DFT results

When B2 C1 Ni2 U1 [I4/mmm] (under uniaxial strain of +2.25% in the [110] direction) is calculated with BEEF-vdW, the total magnetic moment per atom is 0.00 μ_B/atom.
When Cd5 Hg1 S5 Se1 [Cm] is calculated with r2SCAN, the mean distance d_avg of the 4 nearest atoms from the Hg site is 2.591 Å.
We ran HSE06 on Ga1 Ge1 Sc1 [Cmcm] (remark: doubtful: it includes the strain energy of another functional's geometry) and found that its formation energy per atom is -0.58 eV/atom.
We ran r2SCAN on Hf3 O10 Pb4 [I4/mmm] and found that its calculated lowest direct bandgap is 2.584 eV.
We ran r2SCAN+rVV10 on Al4BN4As [R3m] and found that its lattice parameter a is 2.946 Å, its c is 46.65 Å, its density is 3.546 g/cc and its mean NN distance is 1.855 Å.
When MnCuSn [Pnma] is calculated with r2SCAN, the average volume per atom is 16.5 Å³/atom.
When Co3 Fe1 Mn1 Ni3 [Cmmm] is calculated with SevenNet-l3i5 (machine-learned potential), the Voigt–Reuss–Hill shear modulus is 85.01 GPa, the aggregate Young's modulus Y (VRH) is 221.5 GPa, the highest phonon frequency at q = 0 for the cell used in the calculation is 298.1 cm-1, the energy relative to the ordered C2/m structure is -9.548 meV per atom, the ν_VRH is 0.303 and the polycrystalline longitudinal sound velocity is 5.843 km s⁻¹.
When Pt5Li [P4/mmm] (on the lattice of Pt5Cu) is calculated with r2SCAN, the mean NN distance is 2.706 Å and the mean distance d_avg of the 12 nearest atoms from the Li site is 2.686 Å.
When Br2 Cl4 Cs1 Pt1 Rb1 [I-4m2] is calculated with HSEsol, the average volume per atom is 29.8 Å³/atom.
We ran AM05 on CsMg4PAs2 [P4/mmm] (remark: without LO-TO splitting) and found that its top zone-centre optical mode is 317 cm-1.
We ran PBEsol on Co1 Fe1 Ge1 Re1 [F-43m] and found that its lowest q = 0 optical phonon frequency ν_opt (minus sign if imaginary) is 155.4 cm-1.
When Li7 O6 V1 [R3] is calculated with PET-OMat-S+D3(BJ) (machine-learned potential), the average volume per atom is 8.4 Å³/atom.
We ran HSE06 on Cl4 Cs2 In1 K1 [Cm] and found that its calculated bandgap energy is 3.79 eV.
When rhombohedral Cr2Se3 [R-3] (-1% biaxial strain in the (0001) plane) is calculated with r2SCAN, the calculated bandgap energy is 0.00 eV.
We ran r2SCAN on Ag1 In8 [I4/mmm] (at 2 GPa) and found that its volumetric strain is -3.916 %.
When Ir1 Ta1 [P4/nmm] is calculated with SCAN+rVV10, the formation energy per atom is -0.43 eV/atom.
We ran r2SCAN on Al3 Nb2 Ni1 [R-3m] and found that its average volume per atom is 14.8 Å³/atom.
When ordered Si0.5Ge0.3Sn0.2 [Cm] (under uniaxial strain of -0.75% in the [001] direction) is calculated with PBEsol, the average volume per atom is 23.2 Å³/atom.
When Rb3TaTe4 [I-43m] is calculated with rMGGAC, the calculated lowest direct bandgap is 1.965 eV.
We ran rev-vdW-DF2 on an isolated sheet of S2 Ti1 (constrained to the HfS2 lattice) and found that its E_vac − E_CBM is 5.94 eV.
When Al2 C2 Cr1 Ta3 [P3m1] is calculated with r2SCAN, the electronic density of states near the Fermi level (within about 0.2 eV) is 0.358 states/eV per atom.
We ran r2SCAN on Sb4 Si3 [P-43m] and found that its ν_VRH is 0.259, its polycrystalline longitudinal sound velocity is 4.160 km s⁻¹, its transverse elastic wave velocity in the polycrystal is 2.372 km s⁻¹ and its elastic Debye temperature θD is 258.0 K.
We ran PBEsol on Ca2 In1 O6 W1 [Fm-3m] (constrained to the Ba2WInO6 lattice) (remark: doubtful: the average over energy may be far from the value at the Fermi level itself, and can even change the other way) and found that its electronic density of states near the Fermi level (within about 0.2 eV) is 0.726 states/eV per atom.
When Pd2 V1 [Immm] ((010) biaxial strain, ε = +2%) is calculated with PBEsol, the average volume per atom is 14.0 Å³/atom. In experiments on unstrained Pd2 V1 (Immm), the volume is 14.18 Å³/atom (diffraction).